DFT results

compound & symmetry & case & method & remark & result & expt. \\
\hline
rock salt barium monoselenide & Fm$\bar{3}$m, no. 225 & -1% uniaxial strain parallel to [110] & PBEsol & - & ρ$_{calc}$ 5.114 g/cm3; mean nearest-neighbour distance 3.272 angstrom; distance from barium to the closest atom in its first coordination shell 3.272 angstrom; maximum first-shell bond length around barium 3.281 angstrom; mean strain normal to the load axis 0.305 % & unstrained BaSe (cubic, Fm-3m): density 5.02 g/cm³ (298 K) \\
zinc blende carborundum & - & at 6 GPa & PBE & - & volume 10.2 Å³ per atom & SiC (F-43m) at ambient pressure: volume 10.35 Å³/atom (diffraction) \\
TiAl (titanium monoaluminide) & P$\bar{3}$m1, no. 164 & - & PBEsol & - & in-plane ρλ product 8.377 10⁻¹⁶ Ω m²; out-of-plane (c-axis) ρλ product 29.81 10⁻¹⁶ Ω m² & - \\
CsAu (caesium auride) & Pm$\bar{3}$m, no. 221 & under biaxial strain of +2.4% in the (110) plane & TASK & - & m$_{h}$* (harmonic average over directions) 0.273 m_e & - \\
rock salt cadmium(II) selenide & - & - & PBEsol+SOC & doubtful & average DOS within approximately ±0.2 eV of the Fermi level 0.209 states/eV per atom & - \\
CaCd$_{2}$P$_{2}$ & P$\bar{3}$m1, no. 164 & - & PBE & - & m$_{h}$* (harmonic average over directions) 0.187 m_e & - \\
TaP (tantalum monophosphide) & I4$_{1}$md, no. 109 & at 4 GPa & PET-OMAD-S (machine-learned potential) & - & c$_{44}$ 110.5 GPa; Poisson's ratio (Hill) 0.279; polycrystalline longitudinal sound velocity 5.648 km/s; polycrystalline transverse sound velocity 3.126 km/s; Debye temperature (elastic) 419.0 K & - \\
C (carbon) & Fd$\bar{3}$m, no. 227 & under biaxial strain of +2% in the (001) plane & PBEsol & doubtful & strain energy E$_{s}$ 15.56 meV per atom & - \\
HfW$_{3}$Al$_{2}$C$_{2}$ & P3m1, no. 156 & - & PET-OMat-S (machine-learned potential) & - & modulus of rigidity (Hill average) 99.57 GPa; Hill-averaged Young's modulus 253.9 GPa; c$_{11}$ 306.9 GPa; c$_{12}$ 106.4 GPa; c$_{13}$ 145.7 GPa; c$_{33}$ 283.6 GPa & - \\
MoHfC$_{2}$ & P$\bar{3}$m1, no. 164 & - & PET-OMAD-S (machine-learned potential) & - & modulus of rigidity (Hill average) 151.5 GPa; Hill-averaged Young's modulus 381.6 GPa; c$_{11}$ 436.0 GPa; c$_{12}$ 114.9 GPa; c$_{13}$ 193.4 GPa; c$_{33}$ 547.9 GPa & - \\
L12 ScAl3 & Pm-3m & at 2.5 GPa & PBE+D2 & without LO-TO splitting & highest optical phonon frequency at Γ 332 cm-1 & - \\
TaNb2CN2 & P3m1 & - & PBE & - & average DOS within approximately ±0.2 eV of the Fermi level 0.395 states/eV per atom & - \\